Formula & Space group & Case & Method & Result & expt. \\
\hline
IrPS & #29 & - & DFT (PBE) & calculated bandgap 1.64 eV & - \\
Ti$_{3}$VO$_{6}$ & #5 & - & r2SCAN+U+rVV10 & density 4.49 g/cm³ & - \\
KIrS$_{2}$ & #166 & - & hybrid DFT (HSE06) & calculated minimum direct energy gap 2.50 eV & - \\
Ba$_{2}$CrTaO$_{6}$ & #225 & - & DFT (r2SCAN) & net magnetization 0.00 Bohr magnetons per atom & - \\
Ta$_{2}$NiC$_{2}$ & #71 & - & DFT (r2SCAN) & net magnetization 0.00 Bohr magnetons per atom & - \\
CoMnS$_{2}$ & #33 & transition: Curie & r2SCAN linear response, mean field & mean-field Curie temperature from linear-response theory 556 K & - \\
YCr$_{2}$Si$_{2}$ & #139 & - & DFT (PBE) & density 5.06 g/cm³; decomposition energy (negative if stable) 61 meV atom⁻¹; cohesive energy of the solid 4.80 eV/atom; N(E$_{F}$) 0.36 per eV per atom & - \\
PrFe$_{2}$SiC & #63 & - & DFT (PBE) & K$_{0}$ 145 GPa & - \\
TiCrGe & P-62m & - & r2SCAN+rVV10 & max. atomic moment 2.41 μ_B; volume magnetization μ$_{0M}$ 0.45 T; magnitude of the spin polarisation P at the Fermi energy 6 %; lowest energy among non-FM spin configurations, referenced to FM 89 meV per magnetic atom & - \\
YRh2Si2 & I4/mmm & - & DFT (r2SCAN) & shear modulus 96 GPa; modulus of elasticity 241 GPa & - \\
beryllium sulfate (BeSO$_{4}$) & #82 & - & DFT (r2SCAN) & average volume per atom 11.6 A^3/atom & volume = 11.59 Å³/atom (diffraction) \\
tantalum oxytrifluoride (TaOF$_{3}$) & #87 & - & r2SCAN+rVV10 & density 6.34 g/cm³; decomposition energy (negative if stable) 44 meV atom⁻¹; cohesive energy of the solid 6.17 eV/atom & - \\
spinel mercury chromium selenide & - & - & r2SCAN+rVV10 & net magnetization 0.86 Bohr magnetons per atom & net moment = 0.857 μB/atom (give or take 0.1, at 2 K, by magnetometry, on a single crystal) \\
RbLuV2O7 & R3 & - & DFT (r2SCAN) & ΔE$_{f}$ -2.90 eV/atom & - \\
FeThI$_{4}$Cl$_{2}$ & #15 & - & r2SCAN+U & density 4.37 g/cm³; decomposition energy (negative if stable) 49 meV atom⁻¹ & - \\
magnesium chromate (MgCrO$_{4}$) & #82 & - & r2SCAN+U & density 1.70 g/cm³; decomposition energy (negative if stable) 102 meV atom⁻¹ & - \\
ThHgPo$_{3}$ & #63 & - & r2SCAN+rVV10 & ΔE$_{f}$ -0.65 eV/atom & - \\
AcAuAl$_{2}$ & #63 & - & DFT (r2SCAN) & average volume per atom 23.7 A^3/atom & - \\
SrCoOS & #186 & - & DFT (r2SCAN) & average volume per atom 18.5 A^3/atom & - \\
CsInCl$_{3}$ & #148 & - & r2SCAN+rVV10 & average volume per atom 32.3 A^3/atom & - \\
YScF6 & Fm-3m & - & hybrid DFT (HSE06) & calculated minimum direct energy gap 9.37 eV & - \\
Gd$_{2}$Re$_{2}$Ge$_{2}$C & #12 & - & DFT (r2SCAN) & max. atomic moment 7.01 μ_B; volume magnetization μ$_{0M}$ 0.00 T; magnitude of the spin polarisation P at the Fermi energy 0.0 %; lowest energy among non-FM spin configurations, referenced to FM -2 meV per magnetic atom & - \\
Ti$_{3}$Tc & #225 & - & DFT (r2SCAN) & ΔE$_{f}$ -0.24 eV/atom & - \\
KNa$_{2}$BrF$_{2}$ & #123 & - & DFT (r2SCAN) & average volume per atom 20.1 A^3/atom & - \\